formula  space group  system  lab value  method  remark  mean atomic volume [A^3/atom]
GeZr3O8  Pmmm  -  GeZr3O8 (I-42m): volume 10.91 Å³/atom (diffraction)  r²SCAN  -  11
InGaAlP3  P3m1  -  -  SevenNet-0 (machine-learned potential)  -  23
TiHf<sub>2</sub>NbSi<sub>4</sub>  Pmmm  -  -  vdW-DF-cx  -  16
VSnTe<sub>4</sub>  P-3m1  -  -  PBE+D3(BJ)  -  27
fcc Sb  Fm-3m  -  volume 24.49 Å³/atom (diffraction)  SevenNet-l3i5 (machine-learned potential)  -  27
TlGaSb<sub>2</sub>  P4/mmm  -  -  PET-OMat-S (machine-learned potential)  doubtful: it relaxed to a cell whose proportions differ from the given one's by over 8%  28
EuGaO<sub>3</sub>  C2/m  -  -  GGA-PBEsol  -  14
Al2PAs  P-4m2  -  -  PET-OMat-S (machine-learned potential)  -  22
AlN  P6<sub>3</sub>/mmc  -  AlN (P63mc): volume 10.43 Å³/atom (diffraction)  PBE+D3(BJ)  -  8
SiO<sub>2</sub>  P1  (001) in-plane biaxial strain of -3.6%  unstrained SiO2 (P1): volume 14.74 Å³/atom (diffraction)  PET-MAD-S 1.6 (machine-learned potential)  -  16
HfWO4  Cmmm  -  -  PET-OMAD-S (machine-learned potential)  -  12
ZrN  P63/mmc  started as P-3m1  ZrN (Fm-3m): volume 11.99 Å³/atom (diffraction)  LAK  -  12
Cs<sub>4</sub>PbCl<sub>6</sub>  R-3c  -  -  PW91  -  40
HfTiO<sub>2</sub>S<sub>2</sub>  Cmmm  16 GPa  -  MACE-MPA-0 (machine-learned potential)  -  14
CrSnO<sub>4</sub>  P2<sub>1</sub>/c  -  -  PBE+U  -  16
Ni<sub>6</sub>InAs  P4/mmm  -  -  MACE-MPA-0 (machine-learned potential)  -  12
LaLuAl2O6  I-42m  +1.2% uniaxial strain along [001]  -  GGA-PBE  -  11
SnO<sub>2</sub>  P3<sub>2</sub>21  -  SnO2 (P42/mnm): volume 11.91 Å³/atom (diffraction)  AM05  -  18
K<sub>4</sub>Cl<sub>3</sub>Br  R-3m  -  -  GGA-PBEsol  -  32
HMnO<sub>2</sub>  Pnma  Pnma starting geometry  volume 8.72 Å³/atom (diffraction)  MACE-MPA-0 (machine-learned potential)  not the ground state  9
LuY  P-6m2  -  -  GGA-PBEsol  -  29
tetragonal Sr<sub>3</sub>Ru<sub>2</sub>O<sub>7</sub>  -  -  volume 12.96 Å³/atom (diffraction)  PET-OMat-S (machine-learned potential)  -  13
Au<sub>2</sub>CuAl  I-4m2  -  -  r2SCAN+rVV10  -  15
Mg<sub>2</sub>MoN<sub>2</sub>I  P-6m2  -  -  PET-MAD-S 1.6 (machine-learned potential)  doubtful: it relaxed to a cell whose proportions differ from the given one's by over 8%  15